Benchmark for Heusler Rh2MnGe (Fm-3m)

Net moment: calculated: MS2 1.252 μB/atom; WC 1.175 μB/atom; B3LYP 1.265 μB/atom; PW91 1.166 μB/atom; HSEsol 1.265 μB/atom; LAK 1.259 μB/atom; HSE06 1.265 μB/atom; PBE 1.183 μB/atom; PBEsol 1.162 μB/atom; r2SCAN0 1.272 μB/atom; PBE0 1.265 μB/atom; r2SCANh 1.265 μB/atom; r2SCAN+D4 1.252 μB/atom; r2SCAN 1.252 μB/atom | expt.: 1.155 μB (saturation moment per atom, saturation magnetisation); 1.16 μB (saturation moment per atom, L2_1 Heusler); 1.07 μB (saturation moment per atom, L2_1)
Lattice constant a: calculated: HSE06 6.04 Å; r2SCAN+rVV10 6.016 Å; B3LYP 6.13 Å; SCAN 6.011 Å; PBEsol 5.994 Å; HSE06+D3 5.965 Å; MS2 6.008 Å; r2SCAN+D3 6.009 Å; r2SCANh 6.029 Å; PBE 6.075 Å; LAK 6.132 Å; r2SCAN0 6.017 Å; r2SCAN 6.036 Å; PBE0 6.039 Å | expt.: 5.993 Å (L21, 298 K); 6.04 Å (L2_1 Heusler, X-ray powder diffraction)